Sr2O5I (C2), (001) surface, 16.9 Å thick film; BEEF-vdW; density of states within about 0.2 eV of the Fermi level 0.475 states/eV per atom
GaCdSbTe (R3m), (11-20) surface, 6.6 Å thick film; DFT (PBEsol); surface energy 0.40 J/m²
Ga8P3As2Sb3 (P3m1); hybrid DFT (HSE06); computed gap between filled and empty levels 0.050 eV
rhombohedral CrCl3, sheet, 2 monolayers; mBEEF; ionization energy 7.79 eV
Ge3As2P (C2/m), neutral interstitial Li atom (Li(i)), 36-atom cell, chemical potentials of the pure elements; r²SCAN+D3(BJ); formation energy -0.42 eV
Cu5Ni5Sc2 (Pmmm), substitutional La on the Sc site (La(Sc)) (next to 10 Cu and 8 Ni), substitution level 1/4; hybrid DFT (HSE06); density of states within about 0.4 eV of the Fermi level 0.379 states/eV per atom
W3TaS5Se3 (P1), neutral Se antisite on the S site (Se(S)) (site 2 of 5), 24 atoms/cell; rVV10 (remark: doubtful: the cell may not be fully relaxed); density of states within about 0.4 eV of the Fermi level 0.287 states/eV per atom
Ta3TiC2Sn2 (P3m1), (11-20) surface, 6.4 Å thick film; HSEsol+SOC (remark: doubtful: it includes the strain energy of another functional's geometry); surface energy 2.36 J/m²
FeSi (Pm-3m); DFT (PBEsol); bulk modulus 258 GPa; vs experiment: bulk modulus 225 GPa (powder, experimental equation of state to 67 GPa)
InTiHfN (P-3m1), neutral N monovacancy (V(N)) (next to 6 Ti), 32 atoms/cell; PBEsol+DMFT; largest lasting moment of a d shell in the paramagnet 0.215 μB; largest instantaneous moment of a d shell 1.607 μB
AgTeI (C2/m), (010) surface, 4.2 Å thick film; DFT (LDA) (remark: doubtful: it includes the strain energy of another functional's geometry); surface energy 0.43 J/m²
Pd (Fm-3m), substitutional Re impurity (Re(Pd)), dopant: Re, 12.5%; WC; density of states within about 0.4 eV of the Fermi level 1.334 states/eV per atom; largest spin moment on one atom 0.001 μB
La3Ir2PtSn3 (P-62m); hybrid DFT (HSE06) (remark: doubtful: it includes the strain energy of another functional's geometry); formation energy -1.01 eV per atom
In2Al6As6BiSb (Cm); DFT (PBEsol); formation energy -0.22 eV per atom
Zr5Se4 (I4/m), (110) surface, 14.6 Å thick film; BEEF-vdW; work function 3.72 eV
B2 W0.5Mo0.5 (Pm-3m), neutral W monovacancy (V(W)), 32 atoms/cell; DFT (r2SCAN); mean outward shift of the defect site's first shell of neighbours -0.015 Å; largest shift of a host atom 0.029 Å